DFT results

Q: What does r2SCAN give for Fe3Se4 (P-42m)?
A: The formation energy is -0.40 eV/atom.
Measurements on Fe3Se4 (C2/m) find a formation enthalpy of -235 kJ/mol, or -0.3479 eV/atom (powder, 298.15 K, assessed thermochemical data).

Q: What does r2SCAN give for tetragonal intermetallic CaMn4Al8 (I4/mmm)?
A: The largest atomic moment is 3.09 μB, the magnetisation is 0.00 T, the size of the spin polarisation at Fermi level is 0.0 % and the lead of parallel spins over the best other order is -18 meV per magnetic atom.

Task: estimate the HSE06 result for hexagonal BBeLiO3 (P63/m).
Answer: computed least direct gap 7.12 eV

Task: estimate the r2SCAN result for tetragonal intermetallic SrAu2Cd2 (I4/mmm).
Answer: density 9.65 g/cm³, energy above competing phases -50 meV/atom, cohesive energy 2.71 eV/atom and states at Fermi level 0.43 per eV per atom

Q: What does r2SCAN give for orthorhombic CuCrO4 (copper(II) chromate) (Cmcm)?
A: The density is 4.28 g/cm³ and the cohesive energy is 4.56 eV/atom.

Task: estimate the r2SCANh result for alpha-sodium ferrite.
Answer: computed least direct gap 3.31 eV and density 4.39 g/cm³
Experiment gives NaFeO2 (phase not stated) a density of 4.05 g/cm³.

Task: estimate the r2SCAN+D4 result for trigonal scandium gallium telluride Sc2Ga2Te5 (P3m1).
Answer: magnetic moment 0.00 μB/atom

Task: estimate the r2SCAN+U+rVV10 result for monoclinic potassium iron fluoride K3Fe8F24 (C2).
Answer: density 3.08 g/cm³ and energy above competing phases 67 meV/atom

Q: What does PBE give for orthorhombic F5IPb3 (Cmcm)?
A: The volume is 20.8 Å³/atom.

Task: estimate the r2SCAN+rVV10 result for Ag2PbO2 (C2/c).
Answer: volume 17.1 Å³/atom
Experimentally, it has a volume of 17.30 Å³/atom (diffraction).

Task: estimate the HSE06 result for K2LaBiSe4 (P2/m).
Answer: computed band gap 2.43 eV

Q: What does r2SCAN give for cubic intermetallic Ti2NbAl (Fm-3m)?
A: The density is 5.35 g/cm³, the energy above competing phases is 55 meV/atom, the cohesive energy is 5.08 eV/atom and the states at Fermi level is 0.83 per eV per atom.

Q: What does r2SCAN+rVV10 give for tetragonal MgTe (magnesium telluride) (P42/mnm)?
A: The formation energy is -0.99 eV/atom.
Experiment gives MgTe (phase not stated) a formation enthalpy of -209.3 kJ/mol, or -1.085 eV/atom (298.15 K).

Task: estimate the r2SCAN+U result for triclinic thallium barium iron oxide Tl2Ba3Fe3O12 (P1).
Answer: magnetic moment 0.00 μB/atom

Q: What does r2SCAN+U give for monoclinic Fe3O10P2Zn (C2)?
A: The largest atomic moment is 3.98 μB, the magnetisation is 0.00 T and the lead of parallel spins over the best other order is -62 meV per magnetic atom.

Q: What does r2SCAN+rVV10 give for rhombohedral LaNSZn (R3m)?
A: The density is 4.45 g/cm³ and the cohesive energy is 4.66 eV/atom.

Q: What does r2SCAN give for rhombohedral AgF3 (silver trifluoride) (R-3c)?
A: The energy to give off F2 is 1.21 eV per molecule and the mass that the first step gives off as F2 is 5.8 %.

Q: What does PBE give for hexagonal NpB2 (neptunium diboride) (P6/mmm)?
A: The density is 13.13 g/cm³, the energy above competing phases is -62 meV/atom, the cohesive energy is 6.32 eV/atom and the states at Fermi level is 0.74 per eV per atom.
Experimentally, it has a density of 12.47 g/cm³ (hexagonal, theoretical density from lattice).

Task: estimate the r2SCAN+U result for Fe8Ge3O16 (Cm).
Answer: volume 10.8 Å³/atom

Task: estimate the PBE with spin-orbit coupling in second variation result for hexagonal intermetallic CaNi5 (P6/mmm).
Answer: anisotropy constant K in PBE 1.23 MJ/m³, anisotropy energy per magnetic atom in PBE 0.123 meV and orbital moment of the most magnetic atom in PBE 0.039 μB

Q: What does r2SCAN give for trigonal intermetallic SrCa5Sn3 (P3m1)?
A: The density is 3.22 g/cm³, the energy above competing phases is 37 meV/atom and the cohesive energy is 3.19 eV/atom.

Q: What does r2SCAN+rVV10 give for trigonal ordered Rb1.5Na0.5I (P-3m1)?
A: The density is 2.65 g/cm³ and the cohesive energy is 2.16 eV/atom.

Task: estimate the r2SCAN result for rhombohedral Zr2CS (zirconium carbosulfide) (R-3m).
Answer: bulk modulus 165 GPa
In experiments on Zr2CS (P63/mmc), the bulk modulus is 186 GPa (powder, 295 K, synchrotron XRD in a diamond anvil cell to 46 GPa).

Q: What does r2SCANh give for triclinic NNaO (P-1)?
A: The computed least direct gap is 3.62 eV, the density is 2.55 g/cm³ and the energy above competing phases is 105 meV/atom.
When NNaO (phase not stated) is measured, the density is 2.47 g/cm³.